When Mg3Rh (P63cm) is measured, the volume is 18.62 Å³/atom (diffraction).
Task: estimate the r2SCAN result for Mg3Rh [Cmcm].
Answer: mean atomic volume 18.5 A^3/atom